First-principles data

compound & symmetry & case & method & remark & result & experimental value \\
\hline
K$_{5}$TeCl$_{3}$ & P$\bar{6}$2m, #189 & - & revPBE & doubtful & directionally averaged hole effective mass (harmonic mean) 0.972 m₀ & - \\
Zr$_{2}$SrCaO$_{6}$ & P4/mmm, #123 & - & PBE & doubtful & directionally averaged hole effective mass (harmonic mean) 1.247 m₀ & - \\
NbAlSr$_{2}$O$_{6}$ & P4/mmm, #123 & - & PBEsol & doubtful & directionally averaged hole effective mass (harmonic mean) 1.347 m₀ & - \\
Zn$_{3}$CdMgS$_{5}$ & R3m, #160 & - & PBEsol & - & directionally averaged hole effective mass (harmonic mean) 0.529 m₀ & - \\
ZrCl$_{4}$ & P2/c, #13 & at a pressure of 3 GPa & PBE+D3(BJ) & doubtful & directionally averaged hole effective mass (harmonic mean) 1.308 m₀ & - \\
Ba2TiOF6 & Cc & +1.5% uniaxial strain along [010] & PBEsol & doubtful & directionally averaged hole effective mass (harmonic mean) 1.476 m₀ & - \\
GaAlAg$_{2}$Se$_{4}$ & I$\bar{4}$, #82 & - & PBEsol+D3(BJ) & - & directionally averaged hole effective mass (harmonic mean) 0.232 m₀; shear modulus (VRH average) 12.47 GPa; Hill-averaged Young's modulus 35.21 GPa; elastic stiffness coefficient c$_{11}$ 85.31 GPa; elastic stiffness coefficient c$_{12}$ 61.59 GPa & - \\
chalcopyrite MgSiP$_{2}$ & - & [001] axis strained by +1.6%, remaining dimensions unchanged & PBEsol & - & directionally averaged hole effective mass (harmonic mean) 0.336 m₀; energy difference ΔE with respect to the unstrained lattice 1.242 meV/atom; σ$_{uniaxial}$ (tensile > 0) 1.250 GPa & - \\
HfTi3O8 & Cmmm & +1.5% biaxial strain in the (100) plane & optB88-vdW & - & directionally averaged hole effective mass (harmonic mean) 2.425 m₀ & - \\
SnSi5C6 & Cm & +1.5% uniaxial strain along [001] & GFN1-xTB (tight binding) & - & directionally averaged hole effective mass (harmonic mean) 1.265 m₀; energy difference ΔE with respect to the unstrained lattice 3.253 meV/atom; σ$_{uniaxial}$ (tensile > 0) 5.944 GPa & - \\
ZnMgO$_{2}$ & C2/m, #12 & ε_[100] = -3.6%, uniaxial & PBE+D3 & doubtful & directionally averaged hole effective mass (harmonic mean) 0.927 m₀ & - \\
cubic Cs$_{3}$Sb & - & - & PBEsol & - & directionally averaged hole effective mass (harmonic mean) 0.645 m₀ & - \\
Pb$_{4}$S$_{2}$SeTe & Pm, #6 & - & rev-vdW-DF2 & doubtful & directionally averaged hole effective mass (harmonic mean) 0.358 m₀ & - \\
SiO$_{2}$ & P6$_{3}$22, #182 & - & r2SCAN & doubtful & directionally averaged hole effective mass (harmonic mean) 1.685 m₀ & - \\
SrBiSe2F & - & sheet & LAK & - & directionally averaged hole effective mass (harmonic mean) 0.127 m₀ & - \\
SnGeSe4 & - & sheet, -1.2% biaxial strain in its plane & PBE & doubtful: the gap is so narrow that the bands may be inverted & directionally averaged hole effective mass (harmonic mean) 0.334 m₀ & - \\
CrSr$_{2}$N$_{3}$ & P$\bar{1}$, #2 & - & r2SCAN & doubtful & directionally averaged hole effective mass (harmonic mean) 1.971 m₀ & - \\
Ge$_{3}$SnO$_{8}$ & Immm, #71 & - & PBE & - & directionally averaged hole effective mass (harmonic mean) 1.389 m₀ & - \\
AlGaBN$_{3}$ & Cm, #8 & at a pressure of 4 GPa & r²SCAN+D3(BJ) & - & directionally averaged hole effective mass (harmonic mean) 0.858 m₀ & - \\
wurtzite ZnS & - & ε_[1$\bar{1}$00] = -1.5%, uniaxial & GLLB-SC & - & directionally averaged hole effective mass (harmonic mean) 0.559 m₀ & unstrained ZnS (P63mc): hole mass = 1.4 m_e (along c, top) \\
Al6P4AsSb & Cm & - & PBE+D4 & - & directionally averaged hole effective mass (harmonic mean) 0.280 m₀ & - \\
SnHfS4 & P3m1 & on the lattice of SnPtS4 & rVV10 & - & directionally averaged hole effective mass (harmonic mean) 0.510 m₀ & - \\
ZrNiLi$_{2}$O$_{4}$ & C2/m, #12 & ε_[010] = -0.8%, uniaxial & PW91 & - & directionally averaged hole effective mass (harmonic mean) 1.413 m₀; maximum site-projected spin moment 1.527 μB; energy difference ΔE with respect to the unstrained lattice 0.532 meV/atom; σ$_{uniaxial}$ (tensile > 0) -2.105 GPa & - \\
VCoSi & F-43m & - & r2SCAN & doubtful & directionally averaged hole effective mass (harmonic mean) 0.748 m₀ & - \\